Calculated properties

formula  symmetry  case  observed  theory  remark  result
Al6NP5  C222  -  -  GGA-PBEsol  -  orientationally averaged effective hole mass (harmonic average) 0.660 m_0
NiPdV  Imm2, #44  -  -  GGA-PBE  -  volumetric mass density 9.175 g/cc; average nearest-neighbor distance 2.577 Å; a 2.690 Å; unit cell dimension b 3.597 Å; lattice constant c 8.084 Å; mean Pd-site bond distance (CN = 12) 2.655 Å
Ru4GeSi  P-6m2, #187  -  -  PET-OMat-S (machine-learned potential)  -  C11 185.6 GPa; C12 336.0 GPa; C13 184.1 GPa; C33 317.8 GPa; C44 23.89 GPa
MgSiO3 (magnesium metasilicate)  Cm, #8  -  MgSiO3 (Pbca): Poisson's ratio = 0.215 (295 K, Voigt-Reuss-Hill average of measured elastic constants), Debye temperature = 732 K (single crystal, from elastic constants, mean sound speed from measured single-crystal elastic constants); MgSiO3 (Pnma): longitudinal speed of sound = 11.03 km/s (isotropic average of Brillouin elastic constants); MgSiO3 (bridgmanite, Pnma): transverse speed of sound = 6.69 km/s; MgSiO3 (perovskite (GdFeO3 type), Pnma): shear modulus = 184.2 GPa (Hill average); MgSiO3 (phase not stated): Young's modulus = 90 GPa (ceramic)  MACE-MPA-0 (machine-learned potential)  -  arithmetic mean of the Voigt and Reuss shear moduli 32.81 GPa; Hill-averaged Young's modulus 86.71 GPa; Poisson's ratio νH in the Hill approximation 0.321; longitudinal wave velocity of the polycrystalline aggregate 6.388 km s⁻¹; polycrystalline transverse sound velocity 3.279 km s⁻¹; Debye temperature (elastic) 492.8 K
Ta2Hf  Fd-3m, #227  -  -  WC+SOC  -  electronic density of states near the Fermi level (within about 0.2 eV) 1.944 states/eV per atom
Hf3Se5S  -  sheet  -  GGA-PBE  -  a 6.491 Å; average nearest-neighbor distance 2.627 Å; separation of the outermost nuclei along the surface normal 3.179 Å; shortest S–X distance (X in the first shell) 2.551 Å; distance from S to its farthest first-shell neighbor 2.551 Å
cubic perovskite barium titanium oxide  -  +3% equibiaxial strain in (110)  -  rigid-ion Morse (force field)  -  strain energy 23.41 meV/atom; average in-plane stress (tensile positive) 9.300 GPa
vacancy-ordered double perovskite cesium hexachlorotellurate  -  -1.5% [110] uniaxial strain, lateral dimensions fixed  -  LDA  doubtful  average electron effective mass 0.47 m_0
Ge3Si  R3m, #160  biaxially strained by +2.4% in the (11-20) plane, cell otherwise fixed  -  GGA-PBEsol  -  strain energy 14.18 meV/atom; average in-plane stress (tensile positive) 4.031 GPa
AgCuSe (silver copper selenide)  Cmcm, #63  shear strain of +5.4% between the [001] and [100] directions  -  r²SCAN  doubtful  lowest zone-center optical phonon frequency (negative if imaginary) 15.03 1/cm
NbTaNa2O6  Pmm2, #25  -  -  GGA-PBEsol  doubtful  orientationally averaged effective hole mass (harmonic average) 1.605 m_0
Ga2NAs  Pm, #6  -  -  GGA-PBEsol  -  average volume per atom 16.5 Å³ per atom